ordered Cd0.5Zn0.5SiP2 (space group I-4) by r2SCAN with spin-orbit coupling -> r²SCAN valence-band split-off gap Δ_so 0.067 eV, valence-band-edge spin splitting calculated with r²SCAN 0.000 meV, linear spin-splitting coefficient at the valence band maximum (r2SCAN) 0.07 eV Å, proportion of Rashba-type spin texture at the VB edge calculated with r²SCAN 0.00 %, r2SCAN share of the spin texture along one axis near the VBM 50 %
Sc2SbO (space group Pmmn) by r²SCAN -> D_calc 5.24 g/cm3, signed distance to the hull of all other phases (positive above) 45 meV per atom, cohesive energy per atom 5.51 eV/atom, DOS at E_F 0.40 per eV per atom
WIn6O12 (space group R-3) by HSEsol -> magnetic moment 0.00 μ_B/atom
AlCu2BSe4 (space group I-4), (101)-oriented surface by r2SCAN+rVV10 -> semilocal EA 3.37 eV, semilocal ionisation potential IP = E_vac − E_V 5.24 eV
CuNaSe (space group P4/nmm) by HSE -> computed electronic band gap 1.29 eV
Ag4HgGe2S7 (space group Cc), (010) surface by the study of adsorption in HSE06+D4 (starting from r2SCAN's structures) -> HSE06-D4 adsorption energy of CO -0.36 eV
BiGe3Te6 (space group P-1) by r2SCAN+rVV10 -> compression modulus 25 GPa
ZnBa2TeO6 (space group Fm-3m) by HSE -> computed E_g (direct) 2.62 eV, computed fundamental gap including spin–orbit effects 2.62 eV; vs expt.: ZnBa2TeO6 (12-layer polytype, R-3m): band gap = 3.52 eV (powder, UV-visible absorption)